Computed values

hafnium indium carbide MAX phase by r2SCAN meta-GGA -> B_0 139 GPa
Pa2AsSe [R-3m, #166] by r2SCAN meta-GGA -> B_0 121 GPa
BiZnPd2O6 [Cccm, #66] by r2SCAN+rVV10 -> B_0 179 GPa
MoAl5B2C2 [P-6m2, #187], nonmagnetic calculation by r2SCAN meta-GGA -> B_0 167 GPa
Li2MoReAl2 [P4/nmm, #129] by r2SCAN meta-GGA -> B_0 54 GPa
ZrFe2P2 [Pnma], no spin by r2SCAN meta-GGA -> B_0 222 GPa
Yb4Sb2O [I4/mmm, #139] by r2SCAN meta-GGA -> B_0 60 GPa
LaYSe2 [R-3m, #166] by r2SCAN meta-GGA -> B_0 78 GPa
SrNi4Ge3 [P4/mmm, #123] by r2SCAN meta-GGA -> B_0 101 GPa
rhombohedral bismuth triselenide [R-3m, #166] by r2SCAN+rVV10 -> B_0 33 GPa [lab value: bulk modulus = 32.9 GPa (powder, equation-of-state fit)]
NbFeAs [F-43m, #216] by DFT (PBE) -> B_0 188 GPa
Cr3Si [Pm-3n] by DFT (PBE) -> B_0 247 GPa
manganese aluminum boride MAB phase, nonmagnetic calculation by r2SCAN meta-GGA -> B_0 258 GPa
RbK3Pd2C4 [Pm, #6] by r2SCAN+rVV10 -> B_0 39 GPa
Heusler Rh2MnSn [Fm-3m] by r2SCAN meta-GGA -> B_0 187 GPa
Na3(OH)2Br [P21/m] by DFT (PBE) -> B_0 9 GPa